We ran PBEsol on Rb3NbSe3Te (R3m, #160) and found that its heat of formation is -0.99 eV atom⁻¹. We ran PBEsol on BaSrY2Se6 (Cm, #8) and found that its heat of formation is -1.70 eV atom⁻¹. We ran OFR2 on Ti2CoAl8 (P4/mmm, #123) (lattice parameters set to Zr2CoAl8 values) and found that its DOS within ~0.4 eV of E_F is 0.487 states/eV per atom. We ran PET-OMat-S (machine-learned potential) on LaMn2Ga2 (I4/mmm, #139) (remark: not the ground state) and found that its cell volume per atom is 19.6 Å³ per atom. When Sc2AlN3 (Immm, #71) (under uniaxial strain of +3.6% in the [010] direction, other dimensions fixed) is calculated with PBEsol, the ΔE vs. the undeformed cell is 13.20 meV per atom and the uniaxial stress (+ tensile, − compressive) is 10.93 GPa. When N (P63/mmc, #194) (under 1 GPa pressure) is calculated with HSE06+D3 (remark: doubtful: two programs disagree under rVV10), the cell volume per atom is 18.6 Å³ per atom. When tetragonal Pt2Si (ε_[001] = +2%, uniaxial) is calculated with r2SCAN, the cell volume per atom is 15.6 Å³ per atom. Measurements on unstrained Pt2Si (I4/mmm) find a volume of 15.49 Å³/atom (diffraction). We ran GAM on Ba4BiTe2Br (I4/mmm) (remark: doubtful) and found that its CBM effective mass is 0.38 m_0. We ran PET-OMAD-S (machine-learned potential) on Cs2SCl6 (Fm-3m, #225) (remark: without LO-TO splitting) and found that its ω_max(Γ) is 358 cm-1. We ran r2SCAN+D3(BJ)-ATM on Ca6SeTe3S2 (C2, #5) (remark: doubtful) and found that its CBM effective mass is 0.40 m_0. When RbNaS (P4/nmm, #129) is calculated with r2SCAN+D3(BJ)-ATM, the average high-frequency dielectric constant is 3.312, the directionally averaged long-wavelength refractive index is 1.820 and the n_e − n_o is 0.008. When Cd2Zn3S2Te3 (R3m) is calculated with HSE06, the lowest optical phonon frequency at Γ (imaginary shown as negative) is 26.63 cm-1. When LiYPtSi (F-43m, #216) is calculated with PBEsol, the hole effective mass (harmonic mean over directions) is 0.294 m_0, the modulus of rigidity (Hill average) is 38.45 GPa, the Young's modulus (Voigt–Reuss–Hill average) is 103.9 GPa, the elastic tensor component C11 is 166.7 GPa and the elastic tensor component C12 is 91.18 GPa. When Cu2MgGeTe4 (I-42m) is calculated with LMBJ, the hole effective mass (harmonic mean over directions) is 0.244 m_0. We ran PBEsol on PbSi2CGe2 (P3m1) (+3% biaxial strain in the (11-20) plane, other dimensions held) and found that its lowest optical phonon frequency at Γ (imaginary shown as negative) is 57.89 cm-1. We ran HSE06 on MgGeP2 (P-4m2) and found that its calculated bandgap energy is 1.04 eV. In experiments on MgGeP2 (sphalerite, F-43m), the band gap is 2.0 eV. When NaScIn2Cl6 (R3) is calculated with HSE06, the bulk modulus B_0 is 16 GPa. We ran PBEsol on Cd4SnSe2Te3 (R3m) and found that its lowest optical phonon frequency at Γ (imaginary shown as negative) is 34.41 cm-1. When CsKSe (R-3m, #166) is calculated with PBEsol, the calculated direct gap E_g,dir is 2.152 eV. When Sb3AlN3P (P3m1, #156) is calculated with PBEsol (remark: without LO-TO splitting), the ω_max(Γ) is 637 cm-1. We ran LDA on W5Mo3 (Im-3m, #229) and found that its cell volume per atom is 15.3 Å³ per atom. We ran PBEsol on Sc7InN8 (P4/mmm, #123) and found that its elastic tensor component C44 is 155.4 GPa, its Poisson's ratio (Voigt–Reuss–Hill average) is 0.206, its longitudinal sound velocity v_l (polycrystalline) is 9.088 km s⁻¹, its transverse wave speed c_T in a polycrystalline solid is 5.529 km s⁻¹ and its elastic Debye temperature θ_D is 809.5 K. When FeSi-type PdAl is calculated with HSEsol (remark: without LO-TO splitting), the ω_max(Γ) is 348 cm-1. We ran r2SCAN on InSb3P2As2 (Cm) (remark: doubtful: it relaxed to a cell whose proportions differ from the given one's by over 8%) and found that its cell volume per atom is 29.2 Å³ per atom.